DFT results

With EAM (force field), we obtain for Co2Pt4AuCu (P4mm, #99) ((110) biaxial strain, ε = +1.5%) a mean atomic volume of 13.8 Å3/atom.
Calculations on SrVI4 (P2/m, #10) with rev-vdW-DF2 yield a mean atomic volume of 37.6 Å3/atom.
In experiments on IrO2 (P42/mnm) at ambient pressure, the volume is 10.68 Å³/atom (diffraction). With r²SCAN, we obtain for pyrite-type iridium dioxide (at a pressure of 10 GPa) a mean atomic volume of 9.5 Å3/atom.
With GFN1-xTB (tight binding), we obtain for GaAlAs2 (Pmc21) a mean atomic volume of 22.8 Å3/atom.
With HSE06, we obtain for C11b Cr2Al (I4/mmm) (at 4 GPa) a mean atomic volume of 12.0 Å3/atom.
With GGA-PBEsol, we obtain for Ni3P2 (P-4m2, #115) a mean atomic volume of 11.9 Å3/atom.
With HSE06+D3(BJ), we obtain for Hf2ReS3Se3 (Cm, #8) ((001) biaxial strain, ε = -0.5%) a mean atomic volume of 20.2 Å3/atom.
With r²SCAN, we obtain for magnesium metastannate (MgSnO3) (P4mm, #99) a mean atomic volume of 13.7 Å3/atom.
With GGA-PBEsol, we obtain for ordered Cd0.5Hg0.5Se0.25Te0.75 (P3m1, #156) a mean atomic volume of 32.8 Å3/atom.
Experiment gives C15Bi2O15W3 (P-1) at ambient pressure a volume of 17.61 Å³/atom (diffraction). With r2SCAN+rVV10+SOC, we obtain for C15Bi2O15W3 (P-1, #2) (at a pressure of 0.5 GPa) (remark: doubtful: the cell isn't fully relaxed) a mean atomic volume of 16.1 Å3/atom.
With r²SCAN, we obtain for Mg2CdZnTe4 (I-42m) (+1% biaxial strain in the (001) plane) a mean atomic volume of 33.0 Å3/atom.
Calculations on lanthanum fluoride selenide (LaSeF) (P63/mmc, #194) ((0001) biaxial strain, ε = +1%) with GGA-PBEsol yield a mean atomic volume of 20.7 Å3/atom.